When Cd₃ZnSe₂Te₂ in P3m1, #156 is calculated with HSE06+D4, the computed width of the largest electronic gap close to E_F is 0.932 eV and the computed HOMO-LUMO gap is 0.932 eV.
We ran PBE on the (100) surface of MnFeGe4 in I422 (5.9 Å film) and found that its computed band gap is 0.00 eV.
In the lab, Pd2Si (P-62m) shows a volume of 13.94 Å³/atom (diffraction). We ran PET-OMat-S (machine-learned potential) on Fe2P-type dipalladium silicide and found that its average volume per atom is 14.4 A^3/atom.
When MoSi₂C₃ in P3m1, #156 is calculated with PBE, the unit-cell edge length a is 3.110 angstrom and the lattice constant c is 8.101 angstrom.
When the NbRu₂Al(110) surface in P4/mmm, #123 (8.8-Å-thick slab) is calculated with PBE, the electron work function is 4.55 eV.
We ran PBE on the phi-AgIn₂(101) surface (4.5-Å-thick slab) and found that its electron work function is 4.03 eV.
When a Cu(Sb)⁰ center (4-fold site) in SrCu₂Sb₂ in P4/nmm, #129 (30 atoms per supercell) is calculated with rSCAN, the density of states within about 0.4 eV of the Fermi energy is 0.259 states/eV per atom.
We ran PBEsol on the hafnium(IV) oxide(001) surface in Pbca, #61 (15.1-Å-thick slab) and found that its specific surface energy is 1.85 J m⁻².
When a Cu(Ti)⁰ center in TiCuAl in P3m1, #156 (27-atom supercell, elemental reference states) is calculated with SevenNet-l3i5 (machine-learned potential), the ΔE_f is 0.16 eV.
We ran PBEsol on a Fᵢ⁰ center in Ba₂ZrSnO₆ in P4/mmm, #123 (30 atoms per supercell) and found that its M_tot per cell is 1 Bohr magnetons and its largest local magnetic moment (spin contribution) is 0.442 Bohr magnetons.
Experimentally, SnS (Pnma) has an electron affinity of 3.65 eV (single crystal, 300 K, XPS and IPES). We ran MS2 on the (010) surface of SnS in Pnma (4.0 Å film) and found that its electron affinity (EA) is 3.91 eV.
When a neutral W vacancy in 2H-WSe2 in P63/mmc (24-atom cell) is calculated with rev-vdW-DF2, the mean radial shift ⟨Δr⟩ of the defect's first neighbours (negative if inward) is -0.028 angstrom and the maximum host-atom displacement is 0.057 angstrom.
Measurements on CoFe (ordered CsCl type, Pm-3m) find a saturation moment per atom of 2.5 μB (298 K, atomically ordered, approximate value). We ran PBE on CoFe in R3̄m, #166 and found that its magnetic moment is 2.07 μ_B/atom.
When a S(N) center in Hf₂CN in P4/mmm, #123 (S doping level: 25%) is calculated with r²SCAN, the density of states within about 0.4 eV of the Fermi energy is 0.233 states/eV per atom.
When a neutral N vacancy (next to 1 Al and 3 In) in InAlN2 in P3m1 (36-atom cell) is calculated with r2SCAN+D3(BJ) (remark: doubtful), the M_tot per cell is 0.469 Bohr magnetons and the largest local magnetic moment (spin contribution) is 0.023 Bohr magnetons.
We ran PBEsol on the SnGe₂SeTe₂(112̄0) surface in P3m1, #156 (6.3-Å-thick slab) and found that its VBM depth below vacuum is 4.65 eV.